{"compound": "C15 LuFe2", "space_group": "Fd-3m", "method": "rVV10", "Lu spin magnetic moment m_s [Bohr magnetons]": 0.24, "Fe spin magnetic moment m_s [Bohr magnetons]": 1.74, "measured": "ordered moment 1.69 μB (polycrystal, for Fe, 4.2 K, 57Fe spin-echo NMR)"}
{"compound": "rhombohedral intermetallic LuCo3", "space_group": "R-3m", "method": "HSE06", "Lu spin magnetic moment m_s [Bohr magnetons]": 0.32, "Co spin magnetic moment m_s [Bohr magnetons]": 2.07}